DFT results

| crystal | space group | case | method | remark | result | measured |
|---|---|---|---|---|---|---|
| Mg2SSe4Zn3 | R3m, #160 | - | PET-MAD-S 1.6 (machine-learned potential) | - | minimum optical phonon frequency ω_min at the Γ point (imaginary modes negative) 37.34 1/cm | - |
| cesium manganese bromide (CsMnBr3) | P63/mmc, #194 | - | PET-OMat-S (machine-learned potential) | not the ground state | volume per atom 35.0 Å³/atom | volume = 32.76 Å³/atom (diffraction) |
| AlFePt | P63/mmc, #194 | - | DFT-PBEsol | - | minimum optical phonon frequency ω_min at the Γ point (imaginary modes negative) -58.95 1/cm | - |
| Cu2Co2In3Sn | Pmm2 | - | MACE-MPA-0 (machine-learned potential) | - | K_0 78 GPa | - |
| CdPb6Se8Sn | P2/m, #10 | uniaxially strained by -0.5% along [100] | BEEF-vdW | - | elastic strain energy 0.127 meV/atom; uniaxial tensile stress (negative in compression) -0.248 GPa | - |
| AgCo4Ti5 | P4/mmm, #123 | uniaxially strained by +0.5% along [110] | DFT-r2SCAN | - | density of states N(E) averaged over approximately E_F ± 0.2 eV 0.624 states/eV per atom; spin polarization near the Fermi level 55.60 %; highest spin magnetic moment among all atomic sites 1.243 μ_B | - |
| Ta2Co3Al | Cmmm | - | DFT-PBEsol | - | volume per atom 13.0 Å³/atom | - |
| C6H6S6 | P21/c | at 3 GPa | HSE06+D3 | - | theoretical lowest direct bandgap 3.360 eV | - |
| molybdenum disulfide (MoS2) | P-6m2, #187 | -1.5% equibiaxial strain in (0001) | DFT (LDA) | - | theoretical energy band gap 1.08 eV | - |
| Ga2P2Sr | P63/mmc, #194 | - | PET-OMAD-S+D3(BJ) (machine-learned potential) | - | E_f -0.69 eV/atom | - |
| YGe3 | Cmcm | at 4 GPa | DFT-PBEsol | - | density of states N(E) averaged over approximately E_F ± 0.2 eV 0.305 states/eV per atom | - |
| ilmenite-type ZnTiO3 | R-3 | +1% biaxial strain in the (0001) plane | MACE-MPA-0 (machine-learned potential) | - | elastic strain energy 2.480 meV/atom; direction-averaged in-plane stress σ_ip (positive for tension) 3.670 GPa | - |
| CdLa2NiO6 | R-3, #148 | - | CHGNet 0.3.0 (machine-learned potential) | - | VRH shear modulus G 32.16 GPa; Hill Young's modulus E_H 89.24 GPa; c11 200.2 GPa; c12 123.0 GPa; c13 91.35 GPa; c33 185.0 GPa | - |
| Co2Cu3Pt2 | I4mm, #107 | - | DFT-PBEsol | - | total magnetic moment per atom 0.58 μB per atom | - |
| AlLiSe4Sn | I-4, #82 | - | DFT-HSE06 | - | theoretical lowest direct bandgap 2.729 eV; median optical transition energy 6.423 eV | - |
| Ru3CoCu6Al2 | Cm | +3% uniaxial strain along [010] | DFT-PBEsol | - | theoretical energy band gap 0.00 eV | - |
| Ag2AsCuTe4 | I-4, #82 | - | DFT-PBEsol | - | theoretical energy band gap 0.00 eV | - |
| Cs2FeSe2 | Ibam, #72 | - | DFT-r2SCAN | - | crystallographic density D_x 4.470 g/cc; mean nearest-neighbor separation 2.914 Å; a 7.613 Å; cell length b 14.45 Å; unit-cell parameter c 6.476 Å; avg. NN distance at the Cs site (10 neighbors) 3.792 Å | - |
| NbO6VZn | Cm, #8 | uniaxially strained by -1% along [100] | M08-HX | - | theoretical energy band gap 7.37 eV | - |
| Cu3AsS3Se | Ama2 | - | SCAN | - | theoretical energy band gap 0.00 eV | - |
| AsB2P | R3m, #160 | -1.2% equibiaxial strain in (10-10) | DFT-HSE06 | - | theoretical energy band gap 1.63 eV | - |
| GeS7Sb4 | P-3m1, #164 | +1.5% equibiaxial strain in (0001) | rev-vdW-DF2 | - | volume per atom 23.9 Å³/atom | - |
| Rb4ZrTiAs4 | I222 | - | PET-OMat-S (machine-learned potential) | - | volume per atom 36.7 Å³/atom | - |
| Ca4O8SiTi | Cmmm, #65 | - | DFT-PBEsol | - | minimum optical phonon frequency ω_min at the Γ point (imaginary modes negative) -45.02 1/cm; direction-averaged optical dielectric constant 4.510; long-wavelength refractive index n_∞ averaged over polarisation directions 2.124 | - |
| Mo2NiSi2 | C2/m, #12 | - | DFT-r2SCAN | - | theoretical energy band gap 0.00 eV | - |
| Al3Cu10Ni | P3m1, #156 | pressure: 4 GPa | vdW-DF3-opt1 | doubtful | density of states N(E) averaged over approximately E_F ± 0.4 eV 0.398 states/eV per atom | - |
| CoNiAl2 | Fm-3m | on the lattice of NiAgAl2 | PBEsol+DMFT | - | theoretical energy band gap 0.00 eV | - |
| AuCu2GaHf4 | R-3m, #166 | - | MACE-MPA-0 (machine-learned potential) | - | c44 26.03 GPa; Poisson's ratio (Hill) 0.378; speed of sound (longitudinal, polycrystalline) 3.610 km/s; transverse elastic wave velocity in the polycrystal 1.601 km/s; elastic Debye temperature θ_D 205.4 K | - |
| Ga4Al3NSb6 | R3m | - | MACE-MPA-0 (machine-learned potential) | - | volume per atom 27.1 Å³/atom | - |
| stannite Cu2ZnGeS4 | I-42m | +3% uniaxial strain along [001] | DFT-r2SCAN | - | lowest photon energy hν with α ≥ 10 μm⁻¹ 1.924 eV; optical reflectance for 589 nm light 26.85 %; refractive index at 589 nm 3.027; extinction coefficient at 589 nm 0.579; refractive index at 193 nm 2.528; extinction coefficient at 193 nm 1.522 | unstrained Cu2ZnGeS4 (phase not stated): refractive index = 2.65 (at 886 nm, at photon energy 1.4 eV) |
| GaHfNi | P-62m, #189 | uniaxially strained by +2% along [0001] | DFT-r2SCAN | doubtful: the k-mesh, or the interpolation on it, may be too coarse | elastic strain energy 2.649 meV/atom; uniaxial tensile stress (negative in compression) 2.127 GPa | - |
| MgO4Sr | C2, #5 | - | MACE-MPA-0 (machine-learned potential) | - | volume per atom 12.7 Å³/atom | - |